Calculated properties

| compound | space group | case | theory | remark | result | lab value |
|---|---|---|---|---|---|---|
| Ag | - | (0001)-oriented film, t ≈ 7 Å, outermost Ag atoms replaced with Cu | PBE | - | work function φ 4.50 eV | - |
| Cu2Al3 | P-3m1 | - | SevenNet-0 (machine-learned potential) | - | E_f -0.18 eV/atom | - |
| anti-CdI2-type Ta₂C | - | neutral native Ta interstitial, 27-atom supercell, C-rich conditions | SCAN | doubtful: it includes the strain energy of another functional's geometry | defect formation energy 10.04 eV | - |
| RbK₃Bi₈ | P4̄m2, no. 115 | - | r²SCAN+D3(BJ) | doubtful | density of states within about 0.4 eV of the Fermi energy 0.455 states/eV per atom | - |
| Hf₂Sn₂S₇Te | Cm, no. 8 | - | HSE03 | - | calculated largest spacing between adjacent energy levels near the Fermi level 0.384 eV; calculated electronic gap between occupied and empty levels 0.384 eV | - |
| MoSe₂ | - | vanadium incorporated on the Mo sublattice in a sheet, 25% V substitution | PBE | - | work function φ 5.39 eV | - |
| Ta₃AlC₂ MAX phase | - | Ga incorporated on the Al sublattice, 1/8 substitution | LDA | - | lattice parameter along the a axis 3.065 Å; lattice parameter c 18.98 Å; mean dopant–neighbour distance over the 12 closest atoms 2.938 Å; relative change in volume per atom -0.112 % | - |
| BaBiO₂Cl | Cmcm, no. 63 | (100) facet, 5.8 Å slab | r²SCANh | - | calculated lowest direct bandgap 3.840 eV | bulk BaBiO2Cl (Cmcm): band gap = 3.71 eV (powder, UV-vis diffuse reflectance) |
| Ga₃PAsSb | P3m1, no. 156 | - | PBE | - | lattice parameter along the a axis 4.120 Å; lattice parameter c 10.10 Å; density 4.885 g/cm3; nearest-neighbor distance averaged over all atoms 2.468 Å; minimum nearest-neighbour distance 2.393 Å | - |
| LiScO₂ | P4₁2₁2, no. 92 | (001) facet, 4.9 Å slab | rigid-ion Morse (force field) | - | γ_surf 1.32 J m⁻² | - |
| kotulskite (PdTe) | - | (112̄0) facet, 4.2 Å slab | PBE | - | nearest-neighbor distance averaged over all atoms 2.651 Å; film thickness t from the outermost nuclear positions 2.565 Å; minimum nearest-neighbour distance 2.651 Å | - |
| TaNb₃N₄ | Imm2, no. 44 | - | r2SCAN | doubtful: it includes the strain energy of another functional's geometry | E_f -1.29 eV/atom | - |
| NbVC | P3m1, no. 156 | (112̄0) facet, 4.5 Å slab | LDA | - | calculated bandgap 0.00 eV | - |
| Sc2YN3 | P-3m1 | - | PBEsol | - | lattice parameter along the a axis 3.256 Å; lattice parameter c 7.974 Å | - |
| TiSiO₄ | C2, no. 5 | - | r2SCAN | doubtful: it includes the strain energy of another functional's geometry | E_f -3.12 eV/atom | - |
| Sn₄C₃Ge | R3m, no. 160 | - | PBE | - | atomic volume 19.3 Å3/atom | - |